3R-niobium(IV) selenide(0001) (Se-terminated, with Nb beneath) was studied in r²SCAN+rVV10, where its work function equals 5.61 eV. Measurements on NbSe2 (P63/mmc) find a work function of 5.9 eV.
The (100) surface of TiCr2 in Fd-3m (ending in 2 Cr over Ti) was studied in r²SCAN, where its work function equals 3.77 eV.
Within r²SCAN, D019 MoIr3(10-11) (MoIr-terminated, with 2 Ir beneath) is found to have a work function of 4.61 eV.
alpha-CeIr2Si2(001) (Ce-terminated, with Si beneath) was studied in r²SCAN, where its work function equals 2.37 eV.
HfAu3(010) in Pmmn (terminated by a half-occupied layer of Au, with HfAu beneath) was studied in r²SCAN, where its work function equals 4.65 eV.
SrCu2As2(101) in I4/mmm (As-terminated, with Cu beneath) was studied in r²SCAN, where its work function equals 4.66 eV.
Within r²SCAN, SrCo2Ge2(001) in I4/mmm (Ge-terminated, with 2 Co beneath) is found to have a work function of 4.85 eV.
Within r²SCAN, a (101) slab of molybdenum hemicarbide (Mo2C) in Pnnm (Mo-terminated, with C beneath) is found to have a work function of 4.17 eV. When Mo2C (phase not stated) is measured, the work function is 4.74 eV.
The (101) surface of Sc3AgN in I4/mcm (ending in half a plane of ScAg over Sc) was studied in r²SCAN, where its work function equals 3.15 eV.
LaMg2Ni9(0001) in R-3m (terminated by 3 Ni, with Mg beneath) was studied in r²SCAN, where its work function equals 4.76 eV.
Within r²SCAN, MnCo3(10-11) in P-6m2 (Co-terminated, with Co and Co beneath) is found to have a work function of 4.69 eV.
Within r²SCAN, the (103) surface of CaAu4Al8Si in P4mm (ending in Al over Al and Au) is found to have a work function of 4.01 eV.
Within r²SCAN, HgCd2O3(011) in Imm2 (Hg-terminated, with O beneath) is found to have a work function of 4.81 eV.
Within r²SCAN, eta-TiNi3(0001) in P63/mmc (TiNi3-terminated, with TiNi3 beneath) is found to have a work function of 4.89 eV.
Within r²SCAN, the (10-11) surface of ScNi5 in P6/mmm (ending in half a plane of Ni over ScNi2) is found to have a work function of 4.23 eV.
HfAl2Ge(101) in I4/mmm (Al-terminated, with Hf beneath) was studied in r²SCAN, where its work function equals 4.45 eV.
The (001) surface of MgZr2Ag in P4mm (ending in Ag over Zr) was studied in r²SCAN, where its work function equals 3.71 eV.
Ta4NiP(001) in P4/mcc (terminated by a half-occupied layer of NiP, with 4 Ta beneath) was studied in r²SCAN, where its work function equals 4.43 eV.
MgTi5O10(010) in P21/m (terminated by 2 O, with Ti2O2 beneath) was studied in r²SCAN, where its work function equals 3.98 eV.
Within r²SCAN, G-phase Hf6Co16Si7(100) (Hf4Si3-terminated, with 4 Co beneath) is found to have a work function of 3.58 eV.
The (010) surface of Sc6Se5S in C2/m (ending in 2 Se over 2 Sc) was studied in r²SCAN, where its work function equals 2.99 eV.
Ca3Pd2(10-10) in R-3 (Ca2Pd-terminated, with Pd beneath) was studied in r²SCAN, where its work function equals 2.97 eV.
Within r²SCAN, SrCa3Cu(001) in P21/m (Sr-terminated, with Ca beneath) is found to have a work function of 2.63 eV.
Within r²SCAN, Heusler Cu2HfAl(111) (Cu-terminated, with Al beneath) is found to have a work function of 3.67 eV.